(001) GdRuO$_4$ surface (P2$_1$/c), 3.6 Å thin film by DFT-PBEsol (remark: not the ground state) -> conduction band minimum below the vacuum level 4.4 eV
RuRh$_2$Pt$_6$ (C2/m), neutral $\mathrm{v_{Ru}}$, 36-atom host supercell, chemical potentials taken from the elemental phases by r²SCAN+D3(BJ)-ATM+SOC (remark: doubtful: it includes the strain energy of another functional's geometry) -> energy of formation 0.7 eV
(110) Pb$_3$Se$_2$Te surface (P2/m), 11.4 Å thin film by PET-OMAD-S (machine-learned potential) -> surface energy γ 0.4 J m-2
La3CSb (Pm-3m) by DFT-HSE06 -> DOS near E$_F$ (about ±0.4 eV) 0.573 states/eV per atom, G$_H$ 44.26 GPa, isotropic Young's modulus in the Voigt–Reuss–Hill (VRH) scheme 109.2 GPa, elastic modulus C$_{11}$ 145.0 GPa, elastic modulus C$_{12}$ 29.92 GPa, elastic modulus C$_{44}$ 37.09 GPa
Zr$_2$SeS (Pc) by DFT-r2SCAN -> optical reflectivity at a wavelength of 589 nm 46.47 %, index of refraction n for 589 nm light 3.309, extinction coefficient at 589 nm 2.482
(100) Ba$_2$MgS$_2$I$_2$ surface (I4/mmm), 9.9 Å thin film by DFT-r2SCAN -> surface energy γ 0.4 J m-2
Cu2SiS3 (Cmc21), (110) surface, 10.9 Å film by DFT-HSE06 -> conduction band minimum below the vacuum level 3.5 eV
Sn2TiO4 (P42/mbc), Ga substituting for Sn, 1 in 8 by DD-r²SCANH -> calculated maximum gap around the Fermi energy 1.671 eV, calculated HOMO-LUMO energy gap ΔE$_{HL}$ 1.671 eV, total spin moment per cell 1 Bohr magnetons, maximum site-projected spin moment 0.155 Bohr magnetons; vs experimental value: undoped Sn2TiO4 (P42/mbc): band gap = 1.5 eV (powder, surface photovoltage spectroscopy)